Calculated properties

## InCu2ScO4 (#164), neutral V_In, 32-atom simulation cell
revPBE results
cell spin magnetic moment: 3 μ_B
largest single-site spin moment (m_max): 0.258 μ_B

## TiWMoHfO8 (#47)
DFT-PBE results
E_form: -2.4 eV atom⁻¹

## WZrHf2O8 (#115)
PET-OMat-S (machine-learned potential) results
elastic tensor component C44: 56.22 GPa
largest normal-mode wavenumber at the simulation cell's Brillouin-zone center: 648.2 cm^-1
energy relative to the composition-weighted average of Hf3WO8 and Zr3WO8 in their P-4m2 forms: -0.268 meV/atom
ν (Hill average): 0.279
longitudinal sound velocity v_l (polycrystalline): 5.759 km/s
polycrystalline transverse sound velocity: 3.187 km/s

## Hf3Si3N8 (#146), C_N (next to 3 Si), sublattice concentration 1/16
HSE06@PBE results
remark: doubtful
computed largest eigenvalue gap in the neighborhood of the Fermi level: 2.098 eV

## tin dioxide (SnO2) (#154), (0001) facet, thickness t = 8.3 Å
MS2 results
E_vac − E_CBM: 5.5 eV
experiment: SnO2 (P42/mnm): electron affinity = 4.45 eV

## GeSi2N4 (#6), C_N (site 4 of 8), sublattice concentration 1/16
DFT-PBE results
a: 7.831 Å
b-axis length: 3.005 Å
lattice parameter c: 7.853 Å
mean dopant–neighbour distance over the 3 closest atoms: 1.838 Å
change in average atomic volume: 1.236 %

## (110)-oriented zinc blende aluminum nitride surface, thickness t = 9.3 Å
HSE03 results
E_vac − E_CBM: 2.9 eV
experiment: AlN (wurtzite, P63mc): electron affinity = 1.9 eV (298 K)

## InGa3Sb3As (Amm2)
PET-OMat-S (machine-learned potential) results
mean atomic volume: 30 Å3/atom

## Al8C3Si3 (P1), neutral C vacancy (site 3 of 3), 28-atom cell, from the pure elements
DFT-PBEsol results
defect formation energy: 1.2 eV

## NbTi4N5 (#166)
SevenNet-0 (machine-learned potential) results
E_form: -1.6 eV atom⁻¹

## Ni3Pt3Fe2 (#99)
LDA (VWN) results
N(E) within ~0.4 eV of E_F: 1.034 states/eV per atom
spin polarization near E_F: -45.54 %
largest single-site spin moment (m_max): 2.944 μ_B

## (001)-oriented W2Ta surface (#69), thickness t = 6.7 Å
DFT-PBE results
computed bandgap: 0.0 eV

## fcc nickel, neutral V_Ni, 27-atom cell, μ_i = μ_i(pure element)
SevenNet-0 (machine-learned potential) results
defect formation energy: 1.4 eV
experiment: Ni (Fm-3m): vacancy formation energy = 1.8 eV (by positron annihilation)

## BiNa3O4 (#65), N_O (6-fold site), ε_biaxial = -0.8%, strain plane (001) in the ordered-cell basis, N doping level 25%
DFT-PBEsol results
a: 6.659 Å
b-axis length: 9.331 Å
lattice parameter c: 3.353 Å
mean dopant–neighbour distance over the 6 closest atoms: 2.385 Å
change in average atomic volume: 0.995 %

## Ge2BiSb3Te8 (#8), two-dimensional structure, 2-layer
rev-vdW-DF2 results
mean distance to the closest neighbouring atom: 2.970 Å
separation of the outermost nuclei along the surface normal: 25.18 Å
avg. interlayer spacing: 14.03 Å

## sodium (Na) (#194)
DFT (LDA) results
ρλ product along [001]: 13.86 10⁻¹⁶ Ω m²